Simulation summary

Ni2GeSi [Pm] was studied in PET-OMat-S (machine-learned potential), where its arithmetic mean of the Voigt and Reuss shear moduli equals 53.79 GPa and its modulus of elasticity (Hill average) equals 144.0 GPa. Y2Sc3N5 [I4/mmm] was studied in PET-OMAD-S (machine-learned potential), where its arithmetic mean of the Voigt and Reuss shear moduli equals 143.2 GPa, its modulus of elasticity (Hill average) equals 339.3 GPa, its c11 equals 377.5 GPa, its c12 equals 83.55 GPa, its c13 equals 77.68 GPa and its c33 equals 381.3 GPa. Within SevenNet-l3i5 (machine-learned potential), Cd4YSbO4 [P4/mmm] (fixed YCd4AsO4 cell) is found to have an arithmetic mean of the Voigt and Reuss shear moduli of 19.82 GPa, a modulus of elasticity (Hill average) of 55.77 GPa, a c11 of 159.7 GPa, a c12 of 89.98 GPa, a c13 of 73.87 GPa and a c33 of 122.1 GPa. When AlAs (F-43m) is measured, the shear modulus is 44 GPa and the Young's modulus is 116 GPa. Within PW91, WZ aluminium arsenide is found to have an arithmetic mean of the Voigt and Reuss shear moduli of 38.89 GPa, a modulus of elasticity (Hill average) of 97.92 GPa, a c11 of 124.9 GPa, a c12 of 45.38 GPa and a c13 of 31.62 GPa. Within r2SCAN, rock-salt magnesium selenide is found to have an arithmetic mean of the Voigt and Reuss shear moduli of 46.56 GPa, a modulus of elasticity (Hill average) of 113.2 GPa, a c11 of 124.8 GPa, a c12 of 37.01 GPa and a c44 of 48.45 GPa. Within PET-OMAD-S (machine-learned potential), RuAs4 [P-1] is found to have an arithmetic mean of the Voigt and Reuss shear moduli of 71.44 GPa, a modulus of elasticity (Hill average) of 176.7 GPa, a ν_H of 0.237, a longitudinal wave speed c_L in a polycrystal of 5.406 km/s, a S-wave velocity of the polycrystalline material of 3.175 km/s and a θ_D from the mean sound velocity of 394.2 K. Within EAM (force field), W7Ta [P2/m] is found to have an arithmetic mean of the Voigt and Reuss shear moduli of 144.7 GPa, a modulus of elasticity (Hill average) of 372.9 GPa, a ν_H of 0.289, a longitudinal wave speed c_L in a polycrystal of 5.068 km/s, a S-wave velocity of the polycrystalline material of 2.762 km/s and a θ_D from the mean sound velocity of 363.5 K. Within LDA, NbTaAs2 [Imm2] is found to have an arithmetic mean of the Voigt and Reuss shear moduli of 100.7 GPa, a modulus of elasticity (Hill average) of 257.4 GPa, a ν_H of 0.278, a longitudinal wave speed c_L in a polycrystal of 5.584 km/s, a S-wave velocity of the polycrystalline material of 3.098 km/s and a θ_D from the mean sound velocity of 401.5 K. In the lab, InP (F-43m) shows a shear modulus of 34 GPa, a Young's modulus of 92 GPa (zincblende, single crystal, 300 K, any direction within (111) plane, derived from measured elastic constants, ultrasound velocity), a C11 of 102.2 GPa (single crystal, 298 K), a C12 of 56.1 GPa and a C44 of 46 GPa (single crystal, 298 K). InP (indium monophosphide) was studied in PW91, where its arithmetic mean of the Voigt and Reuss shear moduli equals 31.76 GPa, its modulus of elasticity (Hill average) equals 81.08 GPa, its c11 equals 88.21 GPa, its c12 equals 46.48 GPa and its c44 equals 42.10 GPa. In experiments on GaSb (cubic, F-43m), the Young's modulus is 76 GPa (298 K). In experiments on GaSb (phase not stated), the shear modulus is 34.2 GPa (isotropic average). Within PET-MAD-S 1.6 (machine-learned potential), wurtzite gallium(III) antimonide is found to have an arithmetic mean of the Voigt and Reuss shear moduli of 31.39 GPa, a modulus of elasticity (Hill average) of 77.69 GPa and a total energy per atom referenced to the zinc-blende (B3) structure of 11.87 meV per atom. Within SevenNet-0 (machine-learned potential), Ba2LaVO6 [C2/m] is found to have an arithmetic mean of the Voigt and Reuss shear moduli of 26.01 GPa, a modulus of elasticity (Hill average) of 72.79 GPa, a ν_H of 0.399, a longitudinal wave speed c_L in a polycrystal of 5.097 km/s, a S-wave velocity of the polycrystalline material of 2.089 km/s and a θ_D from the mean sound velocity of 281.7 K. PbSi2N4 [Pm] was studied in GFN1-xTB (tight binding), where its arithmetic mean of the Voigt and Reuss shear moduli equals 56.91 GPa and its modulus of elasticity (Hill average) equals 147.9 GPa. Within PBEsol, AgNO3 [R-3c] is found to have an arithmetic mean of the Voigt and Reuss shear moduli of 8.01 GPa, a modulus of elasticity (Hill average) of 22.70 GPa, a c11 of 69.69 GPa, a c12 of 51.01 GPa and a c13 of 39.56 GPa. Within PET-OMat-S (machine-learned potential), AlZr3Hf2 [R32] is found to have an arithmetic mean of the Voigt and Reuss shear moduli of 34.64 GPa, a modulus of elasticity (Hill average) of 92.35 GPa, a c11 of 129.3 GPa, a c12 of 64.78 GPa, a c13 of 74.62 GPa and a c33 of 146.0 GPa. LaIn2N3 [P-3m1] was studied in PBE, where its arithmetic mean of the Voigt and Reuss shear moduli equals 55.96 GPa, its modulus of elasticity (Hill average) equals 147.6 GPa, its c11 equals 226.2 GPa, its c12 equals 98.27 GPa and its c13 equals 81.95 GPa. InAlN2 [P3m1] was studied in LDA, where its arithmetic mean of the Voigt and Reuss shear moduli equals 76.09 GPa, its modulus of elasticity (Hill average) equals 197.7 GPa, its c11 equals 263.6 GPa, its c12 equals 110.4 GPa and its c13 equals 97.10 GPa. Within SevenNet-0+D3(BJ) (machine-learned potential), Bi5SbSe6 [P3m1] is found to have an arithmetic mean of the Voigt and Reuss shear moduli of 12.55 GPa, a modulus of elasticity (Hill average) of 34.25 GPa, a c11 of 64.32 GPa, a c12 of 32.22 GPa, a c13 of 35.15 GPa and a c33 of 47.89 GPa. Ga3In4As7 [R3m] (R3m ordered phase, 29% dissimilar pairs) was studied in PET-OMAD-S+D3(BJ) (machine-learned potential), where its arithmetic mean of the Voigt and Reuss shear moduli equals 28.32 GPa, its modulus of elasticity (Hill average) equals 73.72 GPa, its c11 equals 104.4 GPa, its c12 equals 41.32 GPa, its c13 equals 36.40 GPa and its c33 equals 120.2 GPa. Within SevenNet-l3i5 (machine-learned potential), Al2Ga4N3As3 [P3m1] is found to have an arithmetic mean of the Voigt and Reuss shear moduli of 26.90 GPa, a modulus of elasticity (Hill average) of 71.90 GPa, a c11 of 97.52 GPa, a c12 of 49.64 GPa, a c13 of 59.24 GPa and a c33 of 145.1 GPa. Within vdW-DF-cx, defect chalcopyrite cadmium indium selenide is found to have an arithmetic mean of the Voigt and Reuss shear moduli of 16.04 GPa, a modulus of elasticity (Hill average) of 41.86 GPa, a c11 of 45.98 GPa, a c12 of 28.92 GPa and a c13 of 30.48 GPa. Within PET-OMat-S (machine-learned potential), InAuMnZr [P4mm] is found to have an arithmetic mean of the Voigt and Reuss shear moduli of 19.34 GPa, a modulus of elasticity (Hill average) of 54.39 GPa, a c11 of 105.3 GPa, a c12 of 99.94 GPa, a c13 of 83.15 GPa and a c33 of 128.9 GPa. MoNbN2 [Pmm2] was studied in MACE-MPA-0 (machine-learned potential), where its arithmetic mean of the Voigt and Reuss shear moduli equals 154.4 GPa, its modulus of elasticity (Hill average) equals 409.7 GPa, its ν_H equals 0.326, its longitudinal wave speed c_L in a polycrystal equals 8.343 km/s, its S-wave velocity of the polycrystalline material equals 4.237 km/s and its θ_D from the mean sound velocity equals 646.4 K. Within SevenNet-0 (machine-learned potential), Nb2CGe [R-3m] is found to have an arithmetic mean of the Voigt and Reuss shear moduli of 53.62 GPa, a modulus of elasticity (Hill average) of 146.8 GPa, a c11 of 254.5 GPa, a c12 of 146.4 GPa, a c13 of 154.9 GPa and a c33 of 250.9 GPa. Within PET-MAD-S 1.6 (machine-learned potential), GaInN2 [P3m1] is found to have an arithmetic mean of the Voigt and Reuss shear moduli of 73.84 GPa, a modulus of elasticity (Hill average) of 191.7 GPa, a c11 of 257.1 GPa, a c12 of 111.8 GPa, a c13 of 93.51 GPa and a c33 of 316.8 GPa. Within PBE, ScOH [Fddd] is found to have an arithmetic mean of the Voigt and Reuss shear moduli of 56.47 GPa and a modulus of elasticity (Hill average) of 147.0 GPa. Within Stillinger-Weber (force field), Zn4S2SeTe [Pmm2] is found to have an arithmetic mean of the Voigt and Reuss shear moduli of 29.93 GPa, a modulus of elasticity (Hill average) of 80.53 GPa, a ν_H of 0.345, a longitudinal wave speed c_L in a polycrystal of 5.116 km/s, a S-wave velocity of the polycrystalline material of 2.488 km/s and a θ_D from the mean sound velocity of 293.3 K. Measurements on HgTe (F-43m) find a shear modulus of 14.7 GPa and a Young's modulus of 39.4 GPa (290 K, Hill average from single-crystal stiffnesses). Within PBEsol, wurtzite mercury(II) telluride (remark: doubtful) is found to have an arithmetic mean of the Voigt and Reuss shear moduli of 12.64 GPa, a modulus of elasticity (Hill average) of 34.50 GPa, a c11 of 59.56 GPa, a c12 of 37.63 GPa, a c13 of 28.56 GPa and a c33 of 74.52 GPa. Within BLYP, BiSrBaCl [P4/mmm] (remark: doubtful) is found to have an arithmetic mean of the Voigt and Reuss shear moduli of 14.44 GPa, a modulus of elasticity (Hill average) of 35.79 GPa, a c11 of 42.36 GPa, a c12 of 16.94 GPa, a c13 of 6.21 GPa and a c33 of 63.11 GPa. Ni3Pt4CoSi8 [Pm] was studied in PET-OMat-S (machine-learned potential), where its arithmetic mean of the Voigt and Reuss shear moduli equals 70.28 GPa, its modulus of elasticity (Hill average) equals 185.4 GPa, its ν_H equals 0.319, its longitudinal wave speed c_L in a polycrystal equals 5.298 km/s, its S-wave velocity of the polycrystalline material equals 2.732 km/s and its θ_D from the mean sound velocity equals 380.9 K. InGaSe2 [R3m] was studied in MACE-MPA-0+D3(BJ) (machine-learned potential), where its arithmetic mean of the Voigt and Reuss shear moduli equals 17.32 GPa, its modulus of elasticity (Hill average) equals 43.33 GPa, its c11 equals 76.00 GPa, its c12 equals 26.09 GPa, its c13 equals 8.80 GPa and its c33 equals 40.66 GPa. As measured, HfC (Fm-3m) has a shear modulus of 179 GPa (ceramic, 298 K, self-bonded sintered compact), a Young's modulus of 425 GPa (face-centered cubic), a C11 of 500 GPa (B1 NaCl, 298 K), a C12 of 114 GPa (B1 NaCl, 298 K), a C44 of 180 GPa and a Poisson's ratio of 0.17 (298 K, approximate value). rock-salt hafnium(IV) carbide [Fm-3m] was studied in PET-MAD-S 1.6 (machine-learned potential), where its arithmetic mean of the Voigt and Reuss shear moduli equals 176.5 GPa, its modulus of elasticity (Hill average) equals 417.7 GPa, its c11 equals 494.1 GPa, its c12 equals 82.85 GPa, its c44 equals 159.3 GPa and its ν_H equals 0.183. Within LDA, In4As3P [P-43m] is found to have an arithmetic mean of the Voigt and Reuss shear moduli of 28.36 GPa, a modulus of elasticity (Hill average) of 73.88 GPa, a c11 of 87.07 GPa, a c12 of 49.94 GPa, a c44 of 37.69 GPa and a ν_H of 0.302.